Simulation summary

Within HSE06, Br1 S1 Sm1 (P21/c) (remark: 4f levels left out) is found to have a computed direct gap Eg^dir of 3.56 eV.
Ag1 S2 Sc1 (R-3m) was studied in r2SCAN, where its ΔEf equals -1.40 eV per atom.
Rh5 Tc1 (P4/mmm) was studied in PBEsol, where its square-wire resistivity ρ (w = 8 nm, T = 300 K) equals 11.5 uOhm cm.
ordered Ge0.8Si0.2 (I41/a) (start: r²SCAN) was studied in G0W0@r2SCAN, where its smallest vertical quasi-particle gap at the G₀W₀ level with an r²SCAN reference equals 1.59 eV and its smallest vertical gap minus band gap by single-shot GW on r2SCAN orbitals equals 0.46 eV. When Ge0.8Si0.2 (hexagonal (lonsdaleite, 2H) random alloy, P63/mmc) is measured, the band gap is 0.57 eV (nanostructure, 4 K, photoluminescence).
Ga1 Li2 Tb1 (Fm-3m) (temperature: 300) was studied in scattering in proportion to the density of states in PBEsol with spin-orbit coupling, where its undoped Seebeck coefficient at room temperature (scattering rate proportional to the DOS) equals -29 uV/K.
LiCuZrI6 (P3) was studied in r2SCAN+D4, where its mean atomic volume equals 35.3 Å^3/atom.
Within r2SCAN, hafnium silicon telluride (HfSiTe) (P4/nmm) is found to have a r2SCAN electron-phonon resistivity at room temperature in the lowest-resistivity direction of 10.97 uOhm cm, a maximum-to-minimum directional resistivity ratio from the r²SCAN functional of 18.36, a ρph(77 K) from Ziman's formula with r2SCAN of 1.82 uOhm cm, a r2SCAN phonon-limited TCR at room temperature of 0.396 % per K, a Drude relaxation time at room temperature (r2SCAN) of 22.4 fs and a plasma energy ħω_p (r2SCAN) of 3.70 eV.
Within r2SCAN, Ba3La2Ge3 (P63/mcm) is found to have a ΔEf of -0.64 eV per atom.
Ti2AsPo2 (R-3m) was studied in r2SCAN+rVV10, where its frequency of the lowest-lying optic mode at the zone centre equals 55 1/cm and its maximum zone-center phonon frequency without the nonanalytic correction equals 281 1/cm.
Na4MgCr3O12 (I-4) was studied in r2SCAN, where its mean atomic volume equals 12.8 Å^3/atom.
Within r2SCAN, sodium azanide (NaNH2) (C2/c) is found to have a net magnetic moment μ of 0.00 μB/atom.
Within r2SCAN+rVV10, Ba1 La2 Te4 (P2/m) is found to have a ΔEf of -1.87 eV per atom.
Within r2SCAN, ordered Ba0.5Ca0.5RhH3 (Fm-3m) is found to have a r2SCAN electron-phonon resistivity at room temperature in the lowest-resistivity direction of 5.58 uOhm cm, a maximum-to-minimum directional resistivity ratio from the r²SCAN functional of 1, a ρph(77 K) from Ziman's formula with r2SCAN of 0.26 uOhm cm, a r2SCAN phonon-limited TCR at room temperature of 0.754 % per K, a Drude relaxation time at room temperature (r2SCAN) of 27.0 fs and a plasma energy ħω_p (r2SCAN) of 5.71 eV.
Within r2SCAN, of the electrons alone, at long wavelengths, ordered Rb0.5Na0.5AlTe2 (I422) is found to have a birefringence of 0.274 and an index of refraction (n) of 2.431.
Within a learned potential, Ni2Ga3 (P-3m1) is found to have a minimum MLIP antisite pair formation energy (cells relaxed with the MLIP, not with DFT) of 1.85 eV and a MLIP energy of the most stable alternative ordering relative to the crystal (smallest cells, or any cell if clearly below the crystal, relaxed with the MLIP but not DFT) of 307 meV atom⁻¹.
Within r2SCAN, Ge2 Lu1 Ru2 (I4/mmm) is found to have a mean atomic volume of 17.2 Å^3/atom.